Computed values

According to HSE06 hybrid DFT, Sc<sub>3</sub>NiCu<sub>2</sub> in Cmmm (+3% biaxial strain in the (001) plane) has a mean atomic volume of 17.5 Å³ per atom.
At the r2SCAN meta-GGA level, WMo<sub>2</sub>Cr in F-43m (-2.25% biaxial strain in the (001) plane, other dimensions held) shows a ΔE vs. the undeformed cell of 33.21 meV/atom and an average in-plane stress (tensile positive) of -17.12 GPa.
According to SOGGA, Ra<sub>2</sub>LaAsO<sub>6</sub> in Fm-3m has a lowest ω<sub>opt</sub>(Γ) (< 0 if imaginary) of 87.19 cm⁻¹, a mean electronic dielectric constant ε<sub>∞</sub> of 4.702, a direction-averaged n(0) of 2.168 and a birefringence Δn (n<sub>e</sub> − n<sub>o</sub>) of 0.000.
At the HSE06 hybrid DFT level, Pt<sub>6</sub>AuAs in Fm-3m shows a mean atomic volume of 15.6 Å³ per atom.
At the DFT (PBEsol) level, V<sub>3</sub>Mo<sub>2</sub>Pd in P4/mmm shows an elastic constant C<sub>33</sub> of 372.9 GPa, an elastic constant C<sub>44</sub> of 45.48 GPa, a free-carrier plasma energy averaged over all directions of 4.021 eV, an unscreened plasma energy in the basal plane of 4.026 eV, an intraband plasma energy for polarisation parallel to the c axis of 4.009 eV and an orientation-averaged ρλ product of 10.88 10⁻¹⁶ Ω m².
At the DFT (PBEsol) level, RbCdYCl<sub>6</sub> in P312 shows a mean atomic volume of 32.1 Å³ per atom.
At the PET-OMat-S (machine-learned potential) level, Co<sub>2</sub>GaGe<sub>2</sub> in P-3m1 shows a mean atomic volume of 13.9 Å³ per atom.
At the PBEsol on HSE06 bands+SOC level, wurtzite zinc telluride in P6<sub>3</sub>mc (at 0.5 GPa) shows an electron mobility (directional average, 300 K) of 1218 cm2/V·s, an electron mobility perpendicular to the c axis at room temperature of 1134 cm2/V·s, a c-axis electron mobility at room temperature of 1385 cm2/V·s, a hole mobility at room temperature averaged over x, y and z of 161.5 cm2/V·s, a hole mobility perpendicular to the c axis at room temperature of 194.3 cm2/V·s and an out-of-plane (c-axis) hole mobility at room temperature of 95.86 cm2/V·s. Measurements on ZnTe (F-43m) find a hole mobility of 0.01 m²/(V s) (300 K, p-type). Measurements on ZnTe (F-43m) at ambient pressure find an electron mobility of 340 cm²/(V s) (298 K) and a hole mobility of 100 cm²/(V s) (298 K). Measurements on ZnTe (sphalerite, F-43m) at ambient pressure find an electron mobility of 340 cm²/(V s) (298 K). Measurements on ZnTe (zinc blende, F-43m) at ambient pressure find a hole mobility of 100 cm²/(V s) (approximate).
At the MACE-MPA-0+D3(BJ) (machine-learned potential) level, silver aluminium selenide in P-4m2 (-1.2% biaxial strain in the (001) plane) shows a ΔE vs. the undeformed cell of 1.219 meV/atom and an average in-plane stress (tensile positive) of -0.678 GPa.
According to DFT-LDA, Lu<sub>2</sub>O<sub>2</sub>Te in P-3m1 (+1% biaxial strain in the (10-10) plane) (remark: doubtful: the gap is so narrow that the bands may be crossed or inverted) has a computed lowest direct bandgap of 0.169 eV.
According to DFT (PBEsol), Li<sub>2</sub>YScSeS<sub>3</sub> in Pm has a directionally averaged hole effective mass (harmonic mean) of 0.705 m_0, a G<sub>H</sub> of 33.49 GPa, a Hill Young's modulus E<sub>H</sub> of 83.03 GPa, a highest Γ-point phonon frequency of the simulation cell of 332.4 cm⁻¹, a Li<sub>2</sub>YScSe<sub>4</sub>–Li<sub>2</sub>YScS<sub>4</sub> mixing energy (P2/m endmembers as reference) of 1.471 meV/atom and a polycrystalline Poisson's ratio ν (Hill average) of 0.239.
At the MACE-MPA-0 (machine-learned potential) level, Li2ZnSiSe2S2 in C2 (remark: without LO-TO splitting) shows an ω<sub>max</sub>(Γ) of 459 cm⁻¹.
At the HSE06 hybrid DFT level, dimolybdenum nitride in P-31m (remark: without LO-TO splitting) shows an ω<sub>max</sub>(Γ) of 638 cm⁻¹.
According to DFT-LDA, TiSi<sub>4</sub>C<sub>5</sub> in I-4 has a computed VBM–CBM gap of 1.82 eV.
According to AM05+SOC, SrRhCl<sub>6</sub> in R-3m has a magnetic moment per atom of 0.12 μ_B/atom.
At the HISS level, Ca3SeC3 in P-6m2 shows a mean atomic volume of 18.9 Å³ per atom.